Ba2CuO2Br (R-3m): theory against experiment

### Volume
| source | value | notes |
|---|---|---|
| optB86b-vdW | 25.74 Å³/atom | calculated |
| r2SCAN | 26.13 Å³/atom | calculated |
| MACE-MPA-0 (machine-learned potential) | 27.2 Å³/atom | calculated |
| vdW-DF2 | 27.94 Å³/atom | calculated |
| LDA | 24.62 Å³/atom | calculated |
| PET-OMAD-S (machine-learned potential) | 25.51 Å³/atom | calculated |
| MACE-MPA-0+D3(BJ) (machine-learned potential) | 26.37 Å³/atom | calculated |
| PBE+U | 26.33 Å³/atom | calculated |
| HSE06 | 26.15 Å³/atom | calculated |
| PBEsol | 25.25 Å³/atom | calculated |
| r2SCAN+rVV10 | 25.67 Å³/atom | calculated |
| HSEsol | 25.21 Å³/atom | calculated |
| PBE | 26.64 Å³/atom | calculated |
| PBEsol+U | 25.1 Å³/atom | calculated |
| experiment | 25.94 Å³/atom | diffraction |

### Lattice constant a
| source | value | notes |
|---|---|---|
| LDA | 4.236 Å | calculated |
| r2SCAN | 4.302 Å | calculated |
| PBEsol | 4.278 Å | calculated |
| experiment | 4.281 Å | - |

### Lattice constant c
| source | value | notes |
|---|---|---|
| PBEsol | 29 Å | calculated |
| LDA | 28.52 Å | calculated |
| r2SCAN | 29.33 Å | calculated |
| experiment | 29.417 Å | - |